formula  space group  system  experimental value  method  remark  result
α-carbon tetrafluoride  C2/c  external pressure of 1 GPa  -  HSE06+BSE  -  electron–hole binding energy of the lowest direct excitonic state 3.380 eV; lowest dipole-allowed exciton energy 9.764 eV; index of refraction n at a wavelength of 589 nm accounting for electron-hole attraction 1.364
gallium phosphate  P6222  -  GaPO4 (cristobalite type): refractive index 1.56 (at 589 nm)  G0W0+BSE  -  electron–hole binding energy of the lowest direct excitonic state 1.266 eV; index of refraction n at a wavelength of 589 nm accounting for electron-hole attraction 1.529
β-lithium phosphate  -  -1% uniaxial deformation along [100]  unstrained Li3PO4 (Pmn21): refractive index 1.55 (at 589 nm, least principal value, optical mineralogy)  G0W0+BSE  -  electron–hole binding energy of the lowest direct excitonic state 1.341 eV; index of refraction n at a wavelength of 589 nm accounting for electron-hole attraction 1.606
In2ZrCl6  R-3  -  -  HSE06+BSE  -  electron–hole binding energy of the lowest direct excitonic state 0.686 eV; lowest dipole-allowed exciton energy 2.995 eV; index of refraction n at a wavelength of 589 nm accounting for electron-hole attraction 2.329
CaLa2GeO6  R-3  -  -  HSE06+BSE  doubtful  electron–hole binding energy of the lowest direct excitonic state 0.700 eV; lowest dipole-allowed exciton energy 5.816 eV; index of refraction n at a wavelength of 589 nm accounting for electron-hole attraction 2.086
C14H14N4O4  P-1  -  -  HSE06+BSE  -  electron–hole binding energy of the lowest direct excitonic state 2.655 eV
krypton  Fm-3m  +3% biaxial strain in (111), no Poisson relaxation  unstrained Kr (solid, Fm-3m): exciton binding energy 1.5 eV (single crystal, n=1 Frenkel exciton), refractive index 1.367 (at 589 nm, 67 K)  HSE06+BSE  -  electron–hole binding energy of the lowest direct excitonic state 2.118 eV; lowest dipole-allowed exciton energy 6.492 eV; index of refraction n at a wavelength of 589 nm accounting for electron-hole attraction 1.460
C8H2Cl4O4  C2/m  external pressure of 4.5 GPa  -  G0W0+BSE  -  electron–hole binding energy of the lowest direct excitonic state 1.371 eV; lowest dipole-allowed exciton energy 4.060 eV; index of refraction n at a wavelength of 589 nm accounting for electron-hole attraction 1.952
silicon tetrachloride  C2/c  -  -  HSE06+BSE  -  electron–hole binding energy of the lowest direct excitonic state 2.458 eV; lowest dipole-allowed exciton energy 5.668 eV; onset energy of strong light absorption (abs. coeff. 10/μm) 5.534 eV; reflectivity at 589 nm 6.666 %; index of refraction at 589 nm 1.696
HgMoO4  P2/c  -  -  HSE06+BSE  -  electron–hole binding energy of the lowest direct excitonic state 0.403 eV; lowest dipole-allowed exciton energy 2.869 eV; reflectivity at 589 nm 20.38 %; index of refraction at 589 nm 2.646
fcc Ar  Fm-3m  -  exciton binding energy 2.1 eV (solid, single crystal, n=1 Frenkel exciton), refractive index 1.291 (solid, at 589 nm, 20 K)  HSE06+BSE  -  electron–hole binding energy of the lowest direct excitonic state 2.516 eV; lowest dipole-allowed exciton energy 7.663 eV; index of refraction n at a wavelength of 589 nm accounting for electron-hole attraction 1.390
C4H9PO4Se  Pc  external pressure of 4 GPa  -  G0W0+BSE  -  electron–hole binding energy of the lowest direct excitonic state 1.981 eV; lowest dipole-allowed exciton energy 6.039 eV; index of refraction n at a wavelength of 589 nm accounting for electron-hole attraction 1.798